Calculated properties

| Compound | Space group | System | Theory | Remark | Calculated bandgap energy [eV] | experiment |
|---|---|---|---|---|---|---|
| monoclinic barium silver indium phosphide (BaAgInP2) | C2/m | (0 0 1) surface, 9.1-Å-thick slab | HSE12 | - | 1.2 | - |
| hexagonal Ag-Zn-In compound Ag3ZnIn3 | P63/mmc | - | DFT-HSE06 | - | 0.0 | - |
| cubic magnesium rhodium carbide (Mg2Rh6C) | Fm-3m | (1 1 1) surface, 4.5-Å-thick slab | DFT-r2SCAN | - | 0.0 | - |
| MgCuP | F-43m | - | N12-SX | - | 1.6 | - |
| SrMn2F6 | P-31m | - | r2SCAN+rVV10 | - | 2.7 | - |
| CaPb2Te3 | Immm | (010) surface, 9.6 Å film | DFT (LDA) | - | 1.0 | - |
| AlB2PAs2 | Imm2 | - | GW (G0W0 from PBEsol) | - | 1.2 | - |
| Y3Au4Ga2 | C2/m | (010) surface, 6.8 Å film | DFT-PBEsol | - | 0.0 | - |
| InSbS2 | R-3m | - | DFT-HSE06 | - | 0.0 | - |
| orthorhombic Li4CuNBr2 | Immm | (1 0 0) surface, 5.5-Å-thick slab | r2SCAN+D4 | - | 0.0 | - |
| trigonal Sn4SiGe3 | P3m1 | - | DFT-HSE06 | doubtful | 0.2 | - |
| Ag2SiTe3 | P21/c | - | WC | - | 0.4 | - |
| Ni2VP3 | Pmc21 | (110) surface, 9.0 Å film | DFT-PBEsol | - | 0.0 | - |
| hexagonal lanthanum gold silicide (LaAuSi) | P-6m2 | - | DFT-HSE06 | - | 0.0 | - |
| cubic cesium rubidium iron fluoride (Cs2RbFeF6) | Fm-3m | - | r2SCAN+rVV10 | - | 2.8 | - |
| trigonal Y-Pd-Ag compound Y3PdAg2 | P-3m1 | (11-20) surface, 10.0-Å-thick slab | r2SCAN+SOC | - | 0.0 | - |
| Sc4Ni8Pt8ZnAu3 | Fmm2 | - | DFT-HSE06 | - | 0.0 | - |
| tetragonal Nb-V-Co compound NbVCo2 | P4/mmm | - | DFT-PBEsol | - | 0.0 | - |
| tetragonal LaIr2GeP | P4/nmm | (1 0 0) surface, 4.1-Å-thick slab | DFT-HSE06 | - | 0.0 | - |
| tetragonal Ni-Au-Zn compound Ni2AuZn | P4/mmm | - | WC | - | 0.0 | - |
| rhombohedral strontium calcium fluoride (SrCaF2) | R-3m | (11-20) surface, 12.3-Å-thick slab | DFT-r2SCAN | - | 0.0 | - |
| rhombohedral Ba-Zn-Al compound BaZnAl2 | R-3m | (11-20) surface, 8.6-Å-thick slab | DFT-HSE06 | - | 0.0 | - |
| cubic Ti-Ir-Cu-Al compound TiIrCuAl | F-43m | (1 1 0) surface, 10.7-Å-thick slab | HISS+SOC | - | 0.0 | - |
| triclinic cadmium zinc oxide (CdZnO2) | P1 | - | DFT (LDA) | - | 0.0 | - |
| monoclinic Au-Zn-Pd-In compound AuZnPd2In2 | Cm | - | DFT-r2SCAN | - | 0.0 | - |
| tetragonal chromium cobalt boride (Cr2CoB2) | P4/mbm | (1 0 1) surface, 5.2-Å-thick slab | DFT-PBEsol | doubtful | 0.0 | - |
| tetragonal cadmium tin selenide (CdSn4Se5) | I4/m | (1 1 0) surface, 13.2-Å-thick slab | HISS | - | 1.1 | - |
| hexagonal scandium indium bismuth nitride (Sc4InBiN2) | P-6m2 | - | DFT-HSE06 | - | 0.0 | - |
| monoclinic hafnium zirconium niobium sulfide (HfZr2NbS8) | C2/m | freestanding sheet, 2-layer stack | r2SCAN+D3(BJ) | - | 0.0 | - |
| Ag2GaS3 | Cc | (010) surface, 17.9 Å film | HISS | - | 0.0 | - |
| orthorhombic Zn2NBr | Pna21 | (1 0 0) surface, 15.5-Å-thick slab | DFT (LDA) | - | 1.5 | bulk Zn2NBr (Pna21): band gap 3.28 eV |
| hexagonal Y-Fe-Al compound Y2Fe3Al | P63/mmc | (10-10) surface, 8.9-Å-thick slab | DFT-PBEsol | - | 0.0 | - |